Crystal  Symmetry  System  Functional  Remark  Result  experiment
BeNi  Pm-3m, No. 221  -  DFT-PBEsol  -  density of states within about 0.2 eV of the Fermi level 0.471 states/eV per atom; mean Fermi velocity 4.286 10⁵ m/s; Drude plasma energy (mean over directions) 6.518 eV; resistivity times mean free path, ρλ (mean over directions) 6.699 10⁻¹⁶ Ω m²  -
GeSi2O6  C222, No. 21  -2% axial strain in the [001] direction  PBE0@PBE  -  computed band gap 7.0 eV  -
cubic perovskite KNiF3  -  (001) biaxial strain, ε = -3%  DFT-r2SCAN  -  net magnetic moment 0.0 μB/atom  -
orthorhombic FeB4  -  under 5 GPa  DFT-r2SCAN  -  computed band gap 0.0 eV  FeB4 (Pnnm) at ambient pressure: band gap = 0 eV (a metal, no gap)
PbSnSSe  P4/mmm, No. 123  -  DFT (LDA)  -  computed band gap 0.0 eV  -
TiSi2O6  C222  at 12 GPa  DFT-HSE06  -  computed band gap 6.2 eV  -
Pb2AsNbO6  Pmm2, No. 25  -  DFT-PBEsol  -  formation energy -1.7 eV/atom  -
MoCrAs4  P2, No. 3  -  DFT-PBEsol  -  density of states within about 0.4 eV of the Fermi level 0.699 states/eV per atom; largest spin moment on one atom 2.029 μB  -
RuCo3Si4  R3  -0.75% biaxial strain in the (0001) plane  DFT-PBE  -  density of states within about 0.2 eV of the Fermi level 0.543 states/eV per atom; spin polarisation near the Fermi level -46.21 %; largest spin moment on one atom 0.292 μB; energy relative to the unstrained cell 1.530 meV/atom; mean in-plane stress, positive in tension -2.869 GPa  -
TiO2  Pnma, No. 62  (001) biaxial strain, ε = +1.5%  PET-OMat-S (machine-learned potential)  -  volume 17 Å³/atom  unstrained TiO2 (P42/mnm): volume = 10.41 Å³/atom (diffraction)
CaNi2O3  Immm, No. 71  -  PBE+U  -  lattice constant a 3.113 Å; lattice constant b 4.495 Å; lattice constant c 9.260 Å  -
Ir2Au2Ga3Si3  Pm, No. 6  -  DFT-PBE  doubtful: it includes the strain energy of another functional's geometry  formation energy -0.2 eV/atom  -
Sc3IrC4  Immm  -  optB86b-vdW  -  density of states within about 0.2 eV of the Fermi level 0.325 states/eV per atom  -
InGaN2  P3m1, No. 156  -1.5% axial strain in the [1-100] direction  MACE-MPA-0 (machine-learned potential)  -  volume 14 Å³/atom  -
KMgSb  P4/nmm, No. 129  (001) biaxial strain, ε = -4.5%  PET-MAD-S 1.6 (machine-learned potential)  -  volume 30 Å³/atom  unstrained KMgSb (P4/nmm): volume = 31.65 Å³/atom (diffraction)
AgCuSn2  Pnnm, No. 58  -  RPBE  -  computed band gap 0.0 eV  -
Mo5Ni  Cmmm, No. 65  under 7.5 GPa  DFT-PBE  -  volume 15 Å³/atom  -
Sc4InN5  C2/m, No. 12  -  PET-OMat-S+D3(BJ) (machine-learned potential)  -  volume 12 Å³/atom  -
InGaSTe  Pmn2_1, No. 31  +3% axial strain in the [100] direction  RPBE  doubtful  computed band gap 0.8 eV  -
Ta2O5  Pbam, No. 55  -  HSE06@PBE  -  computed smallest direct gap 4.864 eV  Ta2O5 (Amm2): band gap = 4.0 eV (powder, diffuse reflectance)
TaNbP2  Pc, No. 7  (001) biaxial strain, ε = -2%  PET-OMat-S+D3(BJ) (machine-learned potential)  -  lowest optical phonon at the zone centre (negative if imaginary) 135.5 cm⁻¹  -
AlScInN3  P3m1, No. 156  -  GW (G0W0 from PBE)  -  computed smallest direct gap 3.243 eV  -
In5PAs4  I-4, No. 82  -  DFT-PBEsol  -  formation energy -0.2 eV/atom  -
Li4GeCO6  C2, No. 5  under 12 GPa  HSE06@PBE  -  computed smallest direct gap 6.828 eV  -